When Pd2NiGa in P4/mmm is calculated with DFT (PBEsol), the bulk modulus is 190 GPa.
We ran BEEF-vdW on Y2PtIn in P4/mmm and found that its volume is 24.3 Å^3/atom.
When BiSbGeO5 in Cm (+2.4% uniaxial strain along [001]) is calculated with r2SCAN0, the calculated band-gap energy is 4.62 eV.
When SnS2 (tin disulfide) in Fd-3m is calculated with DFT (LDA), the optical anisotropy Δn (ne − no) is 0.000. As measured, SnS2 (CdI2 type, P-3m1) has a size of the birefringence of 0.69 (single crystal, at 690 nm).
We ran DFT (LDA) on BiGaF6 in R-3 (-1% biaxial strain in the (11-20) plane) and found that its volume is 13.2 Å^3/atom.
We ran DFT (LDA) on CuGeF6 in P-1 (remark: doubtful: it includes the strain energy of another functional's geometry) and found that its ΔHf is -2.24 eV atom⁻¹.
When Cu2ZnSiS4 in Pc is calculated with vdW-DF-cx, the calculated minimum direct band gap is 1.833 eV. In the lab, Cu2ZnSiS4 (wurtz-stannite, Pmn21) shows a smallest direct gap of 3.39 eV (single crystal, E perpendicular to c, extrapolated to 0 K, piezoreflectance).
We ran DFT (r2SCAN) on In6PSb5 in C222 (at 1 GPa) and found that its a is 6.403 angstrom, its cell length b is 19.18 angstrom, its c-axis length is 6.405 angstrom, its density is 5.610 g/cm^3, its mean nearest-neighbour (NN) spacing is 2.716 angstrom and its smallest first-neighbour distance of indium is 2.594 angstrom.
We ran HSE06+SOC on Cs2PuCl6 (dicesium hexachloroplutonate) in P-3m1 and found that its largest on-site spin moment is 3.638 μ_B and its magnitude of the largest atomic orbital magnetic moment is 4.176 μ_B.
When In3Al2PSb4 in R3m is calculated with PET-OMat-S (machine-learned potential), the volume is 31.8 Å^3/atom.
When Sc3ZnAl2 in P4/mmm is calculated with MACE-MPA-0 (machine-learned potential), the lowest zone-center optical phonon frequency (negative if imaginary) is 115.3 cm-1.
We ran DFT (PBEsol) on Nb2CoNi3Si4 in C222 and found that its ΔHf is -0.64 eV atom⁻¹.
We ran DFT (r2SCAN) on Rh in Fm-3m and found that its DOS within ~0.2 eV of EF is 1.258 states/eV per atom, its mean carrier speed at the Fermi energy is 6.345 10⁵ m/s, its isotropic shear modulus μ (Hill approximation) is 163.7 GPa, its E_VRH is 411.8 GPa, its single-crystal elastic constant C11 is 447.3 GPa and its single-crystal elastic constant C12 is 201.4 GPa. In experiments on it, the shear modulus is 147.1 GPa (fcc), the Young's modulus is 379 GPa (fcc, 293 K), the C11 is 412.6 GPa (single crystal, 300 K) and the C12 is 194 GPa (single crystal).
When In3NO3 in R-3m is calculated with r2SCAN+rVV10, the volume is 13.6 Å^3/atom.
We ran SCAN on ordered Mg0.2Cd0.8Te in I-4m2 (-2% biaxial strain in the (001) plane) and found that its calculated band-gap energy is 1.24 eV.
When LaThN2I in P21/m is calculated with r2SCAN+SOC (remark: doubtful), the directionally averaged hole effective mass (harmonic mean) is 1.647 m₀.
When high-temperature tetragonal niobium oxyphosphate is calculated with DFT (PBEsol), the lowest zone-center optical phonon frequency (negative if imaginary) is 30.36 cm-1.
When BaMgOS in P63mc is calculated with DFT (PBEsol), the Debye temperature ΘD from the average sound velocity is 297.6 K.
When TaNi6Zn in P-6m2 is calculated with DFT (PBEsol), the DOS within ~0.2 eV of EF is 0.658 states/eV per atom, the isotropic shear modulus μ (Hill approximation) is 83.29 GPa, the E_VRH is 222.1 GPa, the single-crystal elastic constant C11 is 345.5 GPa, the single-crystal elastic constant C12 is 171.1 GPa and the single-crystal elastic constant C13 is 142.9 GPa.
When RbK3O2 in P-4m2 is calculated with PET-OMAD-S (machine-learned potential), the isotropic shear modulus μ (Hill approximation) is 9.81 GPa, the E_VRH is 26.63 GPa, the single-crystal elastic constant C11 is 44.50 GPa, the single-crystal elastic constant C12 is 34.60 GPa, the single-crystal elastic constant C13 is 14.49 GPa and the single-crystal elastic constant C33 is 63.65 GPa.
We ran WC on AgInC4N4 in P-43m and found that its calculated band-gap energy is 4.07 eV.
When Zr6ScGa2O3 in C2/m is calculated with BEEF-vdW, the DOS within ~0.4 eV of EF is 0.753 states/eV per atom.
When Hf2V3Ag in R-3m is calculated with revTPSS, the calculated band-gap energy is 0.00 eV.
We ran DFT (r2SCAN) on ErFe2Si2 in I4/mmm (-2% biaxial strain in the (001) plane) (remark: doubtful: it relaxed to a cell whose proportions differ from the given one's by over 8%) and found that its magnetic moment per atom is 1.52 μB per atom.
When Y6C2NO3 in C2/m is calculated with r2SCAN-L, the volume is 14.8 Å^3/atom.
When A15 Cr3Pt is calculated with MACE-MPA-0 (machine-learned potential), the lowest zone-center optical phonon frequency (negative if imaginary) is 60.03 cm-1.
We ran DFT (r2SCAN) on MgCdZn5S7 in R3m (remark: without LO-TO splitting) and found that its top zone-centre optical mode is 408 cm-1.
We ran r2SCAN+rVV10 on Ba4Zr3PbO12 in Im-3m (+1.6% uniaxial strain along [111]) and found that its E(ε) − E(0) is 2.531 meV/atom and its tension-positive uniaxial stress is 3.387 GPa.
We ran DFT (PBEsol) on NaLiCd2I6 in Cm and found that its ΔHf is -0.99 eV atom⁻¹.
When NbWMo4 in P-1 is calculated with hybrid DFT (HSE06), the volume is 15.8 Å^3/atom.
When KNaPb2Br6 in R3 is calculated with HSE06+BSE, the n(589 nm) with excitonic effects is 2.463.
When RhPdCuAl in F-43m (at 3 GPa) is calculated with DFT (PBEsol), the DOS within ~0.2 eV of EF is 0.277 states/eV per atom and the mean carrier speed at the Fermi energy is 6.262 10⁵ m/s.